Calculated properties

formula	symmetry	functional	volume per atom [Å³/atom]	measured
CoO(OH)	R3m	r²SCAN+rVV10	7.6	CoO(OH) (P63/mmc): volume = 7.77 Å³/atom (diffraction)
Cd₂MgY₂	No. 139	DFT (PBE)	25.6	-
Ge4Te3Se	R3m	r²SCAN+rVV10	26.4	-
zirconium vanadate (ZrV₂O₇)	No. 205	r2SCAN meta-GGA	17.7	-